crystal	symmetry	system	experiment	method	result
orthorhombic AlNi	Pnma	-	AlNi (B2, Pm-3m): melting point 1682 °C, or 1955 K (DTA)	DFT (PBEsol)	DOS within ~0.2 eV of E_F 0.368 states/eV per atom; melting point 1276 K
orthorhombic PbSi3C4	Amm2	-	-	GLLB-SC	reciprocal of the direction-averaged inverse hole effective mass 0.398 m₀
rhombohedral InSc4N5	R-3m	-	-	DFT-LDA	formation energy from the elements -1.8 eV per atom
cubic perovskite RuSrO3	-	P = 5 GPa	RuSrO3 (Pnma) at ambient pressure: volume 12.08 Å³/atom (diffraction)	DFT (PBEsol)	average volume per atom 12 A^3/atom
HfS2	-	2D slab, +2% uniaxial strain along the shortest lattice vector, other dimensions fixed	-	RPBE	ionization energy 6.4 eV
CdZnTe2	P3m1	-	-	HSE06@PBE	theoretical energy band gap 1.6 eV
trigonal AlGa3As2P2	P3m1	-	-	PET-MAD-S 1.6 (machine-learned potential)	formation energy from the elements -0.5 eV per atom
Au3AsS3	R3c	-	-	PET-MAD-S 1.6 (machine-learned potential)	elastic stiffness coefficient c44 12.67 GPa
HfPtSi	F-43m	+3% uniaxial strain along [001]	-	DFT (PBEsol)	theoretical minimum direct energy gap 1.965 eV
CuInSn2P4	I-4	-	-	PET-OMAD-S (machine-learned potential)	formation energy from the elements -0.1 eV per atom
CsCl-type AgLi	Pm-3m	-2% axial strain in the [110] direction	unstrained AgLi (Pm-3m): volume 15.90 Å³/atom (diffraction)	PET-OMat-S (machine-learned potential)	average volume per atom 16 A^3/atom
rhombohedral ZnSn5Se6	R3	-	-	GLLB-SC	reciprocal of the direction-averaged inverse hole effective mass 0.301 m₀